First-principles data

* Mo6PtIr [Pm-3]: PBEsol Hill-averaged Poisson ratio 0.349, longitudinal wave velocity of the polycrystalline aggregate 5.714 km s⁻¹, transverse acoustic velocity v$_{T}$ in polycrystalline form 2.753 km s⁻¹, Debye temperature (elastic) 372.3 K
* MgSc$_{3}$O [Pm$\bar{3}$m]: PBEsol Hill-averaged Poisson ratio 0.207, longitudinal wave velocity of the polycrystalline aggregate 7.362 km s⁻¹, transverse acoustic velocity v$_{T}$ in polycrystalline form 4.475 km s⁻¹, Debye temperature (elastic) 566.7 K
* rock-salt SnTe: PBEsol Hill-averaged Poisson ratio 0.228, longitudinal wave velocity of the polycrystalline aggregate 3.684 km s⁻¹, transverse acoustic velocity v$_{T}$ in polycrystalline form 2.186 km s⁻¹, Debye temperature (elastic) 229.5 K [observed: Poisson's ratio 0.3 (ultrasonic pulse echo), longitudinal speed of sound 3250 m/s, or 3.25 km/s (ultrasonic pulse echo), transverse speed of sound 1838 m/s, Debye temperature 140 K (cubic)]
* Co$_{4}$AlGa$_{2}$Ge [Pmmm]: PBEsol Hill-averaged Poisson ratio 0.321, longitudinal wave velocity of the polycrystalline aggregate 5.924 km s⁻¹, transverse acoustic velocity v$_{T}$ in polycrystalline form 3.043 km s⁻¹, Debye temperature (elastic) 449.5 K
* Sr$_{2}$MnTeO$_{6}$ [Fm$\bar{3}$m]: PBEsol (remark: not the ground state) Hill-averaged Poisson ratio 0.312, longitudinal wave velocity of the polycrystalline aggregate 6.134 km s⁻¹, transverse acoustic velocity v$_{T}$ in polycrystalline form 3.209 km s⁻¹, Debye temperature (elastic) 456.6 K
* TiRu$_{3}$C [Pm$\bar{3}$m]: SOGGA Hill-averaged Poisson ratio 0.236, longitudinal wave velocity of the polycrystalline aggregate 7.628 km s⁻¹, transverse acoustic velocity v$_{T}$ in polycrystalline form 4.484 km s⁻¹, Debye temperature (elastic) 637.4 K
* SnHf2SiO8 [C2/m]: r2SCAN (remark: doubtful: two programs disagree under PBEsol) Hill-averaged Poisson ratio 0.277, longitudinal wave velocity of the polycrystalline aggregate 7.115 km s⁻¹
* Y$_{2}$PdGa [Amm2]: PBEsol Hill-averaged Poisson ratio 0.354, longitudinal wave velocity of the polycrystalline aggregate 4.128 km s⁻¹, transverse acoustic velocity v$_{T}$ in polycrystalline form 1.961 km s⁻¹, Debye temperature (elastic) 233.4 K
* half-Heusler ScNiSb [F-43m]: PBEsol Hill-averaged Poisson ratio 0.239, longitudinal wave velocity of the polycrystalline aggregate 5.581 km s⁻¹, transverse acoustic velocity v$_{T}$ in polycrystalline form 3.269 km s⁻¹, Debye temperature (elastic) 409.4 K
* CoIrNi2Cu8 [I4/mmm]: PBEsol Hill-averaged Poisson ratio 0.340, longitudinal wave velocity of the polycrystalline aggregate 5.218 km s⁻¹, transverse acoustic velocity v$_{T}$ in polycrystalline form 2.569 km s⁻¹, Debye temperature (elastic) 382.2 K
* double perovskite Ba$_{2}$ScSbO$_{6}$: r2SCAN Hill-averaged Poisson ratio 0.232, longitudinal wave velocity of the polycrystalline aggregate 6.731 km s⁻¹, transverse acoustic velocity v$_{T}$ in polycrystalline form 3.976 km s⁻¹, Debye temperature (elastic) 545.0 K
* VRuPtAu [Pmmm]: PBEsol Hill-averaged Poisson ratio 0.295, longitudinal wave velocity of the polycrystalline aggregate 5.159 km s⁻¹, transverse acoustic velocity v$_{T}$ in polycrystalline form 2.781 km s⁻¹, Debye temperature (elastic) 379.4 K
* VRhGe [F$\bar{4}$3m]: LDA Hill-averaged Poisson ratio 0.355, longitudinal wave velocity of the polycrystalline aggregate 5.887 km s⁻¹, transverse acoustic velocity v$_{T}$ in polycrystalline form 2.793 km s⁻¹, Debye temperature (elastic) 376.5 K
* MgTaIr2 [Pmmm]: PBEsol Hill-averaged Poisson ratio 0.294, longitudinal wave velocity of the polycrystalline aggregate 4.601 km s⁻¹, transverse acoustic velocity v$_{T}$ in polycrystalline form 2.487 km s⁻¹, Debye temperature (elastic) 332.8 K
* rock-salt PbS: PET-OMAD-S (machine-learned potential) Hill-averaged Poisson ratio 0.295, longitudinal wave velocity of the polycrystalline aggregate 3.354 km s⁻¹, transverse acoustic velocity v$_{T}$ in polycrystalline form 1.808 km s⁻¹, Debye temperature (elastic) 203.5 K [observed: Poisson's ratio 0.27 (polycrystal), longitudinal speed of sound 3460 m/s (NaCl type), transverse speed of sound 1900 m/s (300 K, ultrasonic pulse-echo), Debye temperature 225 K (NaCl type, calorimetric)]
* Rb$_{3}$VO$_{4}$ [P$\bar{4}$3m]: vdW-DF Hill-averaged Poisson ratio 0.421, longitudinal wave velocity of the polycrystalline aggregate 3.567 km s⁻¹, transverse acoustic velocity v$_{T}$ in polycrystalline form 1.318 km s⁻¹, Debye temperature (elastic) 155.3 K
* Ba2TiTaO6 [Fm-3m]: PBEsol Hill-averaged Poisson ratio 0.254, longitudinal wave velocity of the polycrystalline aggregate 6.516 km s⁻¹, transverse acoustic velocity v$_{T}$ in polycrystalline form 3.741 km s⁻¹, Debye temperature (elastic) 525.2 K
* β-NiAl: PET-OMAD-S (machine-learned potential) Hill-averaged Poisson ratio 0.325, longitudinal wave velocity of the polycrystalline aggregate 6.262 km s⁻¹, transverse acoustic velocity v$_{T}$ in polycrystalline form 3.186 km s⁻¹, Debye temperature (elastic) 467.8 K [observed: Poisson's ratio 0.318 (ultrasonic pulse-echo)]
* CaTiIrIn [F$\bar{4}$3m]: N12 Hill-averaged Poisson ratio 0.344, longitudinal wave velocity of the polycrystalline aggregate 4.374 km s⁻¹, transverse acoustic velocity v$_{T}$ in polycrystalline form 2.132 km s⁻¹, Debye temperature (elastic) 272.6 K
* TiOs$_{2}$Sn [Fm$\bar{3}$m]: HSE06 Hill-averaged Poisson ratio 0.266, longitudinal wave velocity of the polycrystalline aggregate 5.601 km s⁻¹, transverse acoustic velocity v$_{T}$ in polycrystalline form 3.162 km s⁻¹, Debye temperature (elastic) 421.1 K
* Sc$_{4}$Sb$_{3}$Se [Pm$\bar{3}$m]: BEEF-vdW Hill-averaged Poisson ratio 0.251, longitudinal wave velocity of the polycrystalline aggregate 4.706 km s⁻¹, transverse acoustic velocity v$_{T}$ in polycrystalline form 2.715 km s⁻¹, Debye temperature (elastic) 308.2 K
* CaPtN [P4$_{2}$/mmc]: PBEsol Hill-averaged Poisson ratio 0.300, longitudinal wave velocity of the polycrystalline aggregate 4.768 km s⁻¹, transverse acoustic velocity v$_{T}$ in polycrystalline form 2.549 km s⁻¹, Debye temperature (elastic) 333.4 K
* TiTaMnNi [F-43m]: HSE06 Hill-averaged Poisson ratio 0.351, longitudinal wave velocity of the polycrystalline aggregate 5.454 km s⁻¹, transverse acoustic velocity v$_{T}$ in polycrystalline form 2.616 km s⁻¹, Debye temperature (elastic) 366.4 K
* Cr$_{2}$RuIr$_{5}$ [I4/mmm]: PBEsol Hill-averaged Poisson ratio 0.220, longitudinal wave velocity of the polycrystalline aggregate 6.024 km s⁻¹, transverse acoustic velocity v$_{T}$ in polycrystalline form 3.608 km s⁻¹, Debye temperature (elastic) 500.7 K